According to HSE06, ZnSrGe2O6 in R-3 has a computed min. direct gap of 5.028 eV and a directional harmonic mean hole mass ⟨1/m_h*⟩⁻¹ of 1.995 m_0.

At the HSE06 level, SnMg5S4Te2 in P3m1 (at the lattice parameters of Mg5ZnS4Te2) shows a computed min. direct gap of 2.236 eV.

According to HSE06, Bi4Ba5 in Cmce has a computed min. direct gap of 0.864 eV.

At the r²SCANh level, ilmenite-type VCuO3 in R-3 shows a computed min. direct gap of 1.515 eV and a median photon energy hν for optical transitions of 2.502 eV.

According to HSE06, Mg6Zn3HgS2Te8 in Cm (-1% biaxial strain in the (100) plane) has a computed min. direct gap of 1.337 eV, a strain energy E_s of 1.458 meV per atom and an average in-plane stress (tensile positive) of -0.783 GPa.

According to r2SCAN, InCu3SrTe4 in Ama2 has a computed min. direct gap of 1.218 eV.

At the HSE06+D3(BJ) level, Sc2Si4O11 in P-1 shows a computed min. direct gap of 5.996 eV.

According to HSE06+D3(BJ), C2As2F12N2Te4 in P21/c (at 2 GPa) has a computed min. direct gap of 2.012 eV.

At the M08-SO level, Ga2Al4AsBi5 in P3m1 shows a computed min. direct gap of 1.397 eV.

At the r2SCAN level, P3Cl14Br in I4/m (-3% uniaxial strain along [110], other dimensions held) shows a computed min. direct gap of 2.227 eV.

At the SCAN level, CdInPS in R3m shows a computed min. direct gap of 1.099 eV.

At the evGW0@r²SCAN level, SnBa3F2 in Cmcm (at 1 GPa) shows a computed min. direct gap of 1.522 eV and a median photon energy hν for optical transitions of 2.727 eV.

According to M06, IrNbSi in F-43m (at the lattice parameters of NbIrGe) has a computed min. direct gap of 2.476 eV.

According to DD-PBE0, NaLiSnTeO6 in R3 has a computed min. direct gap of 6.083 eV and a median photon energy hν for optical transitions of 12.85 eV.

According to GW (G0W0@r²SCAN), SbAlI6 in C2/m has a computed min. direct gap of 3.698 eV.

In the lab, unstrained CrSi2 (P6222) shows a smallest direct gap of 0.67 eV (optical absorption). At the SCAN+rVV10 level, hexagonal CrSi2 (uniaxial [11-20] strain of +2%, laterally clamped) shows a computed min. direct gap of 0.787 eV.

According to HSE06, Al3In4P5As2 in R3m has a computed min. direct gap of 1.756 eV.

When GaSe (P63mc) is measured, the band gap is 3.5 eV (film, 1 layer, 77 K, scanning tunnelling spectroscopy). According to PBE0, delta-GaSe has a computed min. direct gap of 2.507 eV.

At the HSEsol level, AlMgCsP2 in C2/m shows a computed min. direct gap of 2.295 eV.

In experiments on C (Fd-3m), the smallest direct gap is 7.3 eV (diamond, Γ25'v to Γ15c). According to HSE06@PBE, C in Fd-3m has a computed min. direct gap of 6.927 eV.

According to GW (G0W0@r²SCAN), AuCl3 in P21/c (at 4 GPa) has a computed min. direct gap of 2.863 eV.

At the GW (G0W0@HSE06) level, CsAuHgO2 in Cmme shows a computed min. direct gap of 2.672 eV.

According to HSE06, RaO in P63/mmc has a computed min. direct gap of 3.444 eV and a median photon energy hν for optical transitions of 8.851 eV.

At the HSE06 level, ordered In0.25Ga0.375Al0.375As in P3m1 ((10-10) biaxial strain, ε = -1.6%) shows a computed min. direct gap of 1.139 eV.

At the PBEsol level, Bi2Ag2CuFr3 in C2/m (at the lattice parameters of Fr3CuAg2Sb2) shows a computed min. direct gap of 1.170 eV.

At the QSGW level, LaBiAl2O6 in P-3m1 shows a computed min. direct gap of 4.869 eV and a median photon energy hν for optical transitions of 10.36 eV.

According to B3LYP, Zn2Hg4S3Te3 in P3m1 (at 6 GPa) has a computed min. direct gap of 0.582 eV.

According to PBEsol, Sn4MgSr3Ba4 in Pm (remark: doubtful: the gap is so narrow that the bands may be crossed or inverted) has a computed min. direct gap of 0.099 eV.

At the r²SCAN0 level, CaBSbO5 in P3121 shows a computed min. direct gap of 4.269 eV.

According to PBE0@PBE, ordered Rb0.5K0.5Br0.5I0.5 in P4/mmm ((110) biaxial strain, ε = -0.8%) has a computed min. direct gap of 5.918 eV.

According to M05-2X, ordered Mg0.5Zn0.5S in Pmc21 (uniaxial [010] strain of -3.6%, laterally clamped) has a computed min. direct gap of 6.149 eV.

According to r2SCAN, Cs2SCl2Br4 in I4/mmm has a computed min. direct gap of 2.092 eV.